{"compound": "BaLiTeF", "space_group": "P4/nmm", "method": "PBE0@PBE", "calculated VBM–CBM gap [eV]": 4.06}
{"compound": "trigonal ordered GaTe₀.₅Se₀.₅", "space_group": "P-3m1", "system": "sheet, N = 2 layers", "method": "PBE+D3(BJ)", "calculated VBM–CBM gap [eV]": 1.07, "lab value": "GaTe0.5Se0.5 (alloy, monoclinic, C2/m): band gap = 1.8 eV (nanostructure, photoluminescence)"}
{"compound": "Sr2ZrTiO6", "space_group": "I4/m", "method": "r2SCANh", "calculated VBM–CBM gap [eV]": 4.12}
{"compound": "monoclinic ordered In₁.₅Al₀.₅O₃", "space_group": "Cm", "method": "HSE06@PBE", "calculated VBM–CBM gap [eV]": 2.65}
{"compound": "galena (PbS)", "space_group": "Fm-3m", "system": "(001)-oriented surface, 17.7 Å slab", "method": "hybrid DFT (HSE06)", "calculated VBM–CBM gap [eV]": 1.49, "lab value": "bulk PbS (galena, Fm-3m): band gap = 0.4 eV"}
{"compound": "(0001)-oriented hcp Cu surface", "system": "16.5 Å slab", "method": "DFT (LDA)", "calculated VBM–CBM gap [eV]": 0.00, "lab value": "bulk Cu (Fm-3m): band gap = 0 eV (a metal, no gap)"}
{"compound": "Au6Cu", "space_group": "R-3m", "system": "(11-20) surface, 7.3 Å film", "method": "DFT (PBE)", "calculated VBM–CBM gap [eV]": 0.00}
{"compound": "AgIn", "space_group": "C2/m", "system": "(100) surface, 7.3 Å film", "method": "DFT (PBE)", "calculated VBM–CBM gap [eV]": 0.00}
{"compound": "GaAl3As4", "space_group": "R3m", "system": "(11-20) surface, 8.0 Å film", "method": "DFT (LDA)", "calculated VBM–CBM gap [eV]": 1.00, "lab value": "bulk Ga0.25Al0.75As (alloy, F-43m): band gap = 2.0 eV (300 K, indirect, Schottky barrier photoresponse)"}
{"compound": "Y₂C", "system": "(11-20) film, thickness ≈ 7 Å, La substituted for the outermost Y", "method": "hybrid DFT (HSE06)", "calculated VBM–CBM gap [eV]": 0.00}
{"compound": "2H-WS₂", "space_group": "P6₃/mmc", "system": "sheet, layer number N = 1", "method": "HSE06@PBE", "calculated VBM–CBM gap [eV]": 2.35, "lab value": "WS2 (2H monolayer, P63/mmc): optical gap = 2.02 eV (monolayer, 300 K, photoluminescence)"}
{"compound": "(010)-oriented β-FeB surface", "space_group": "Pnma", "system": "5.9 Å slab", "method": "DFT (PBE)", "calculated VBM–CBM gap [eV]": 0.00, "lab value": "bulk FeB (Pnma): band gap = 0 eV (a metal, no gap)"}
{"compound": "tetragonal HfO₂", "method": "HSE06@PBE", "calculated VBM–CBM gap [eV]": 6.44, "lab value": "HfO2 (monoclinic, P21/c): band gap = 5.7 eV"}
{"compound": "orthorhombic tridymite (SiO2)", "space_group": "C2221", "method": "HSE06@PBE", "calculated VBM–CBM gap [eV]": 7.41, "lab value": "SiO2 (amorphous, fused silica): band gap = 9.0 eV (298 K)"}
{"compound": "ZrPt2Se2S4", "system": "sheet", "method": "HSE06@PBE", "calculated VBM–CBM gap [eV]": 1.91}
{"compound": "orthorhombic ordered W₀.₅Mo₀.₅Se₁.₅Te₀.₅", "space_group": "Pmc2₁", "system": "sheet, N = 2 layers", "method": "HSE06@PBE", "calculated VBM–CBM gap [eV]": 1.42}